At the DFT-HSE06 level, Au6Si (R-3m) shows a calculated band gap of 0.00 eV.

According to r²SCAN+SOC, LaTaO4 (Pbca) (-2.4% biaxial strain in the (001) plane) has an electron effective mass of 0.57 electron masses.

At the HSE06@PBE level, LaSeF (P63/mmc) (-1% biaxial strain in the (0001) plane) shows a calculated band gap of 2.82 eV. Measurements on unstrained LaSeF (P63/mmc) find a band gap of 2.81 eV (powder, diffuse reflectance).

At the HSE03 level, Ti2GaAl3 (R-3m) shows an elastic constant C44 of 101.4 GPa, a Poisson's ratio (Hill average) of 0.172, a longitudinal speed of sound in a polycrystal of 7.660 km/s, a transverse speed of sound in a polycrystal of 4.820 km/s and an elastic Debye temperature of 631.7 K.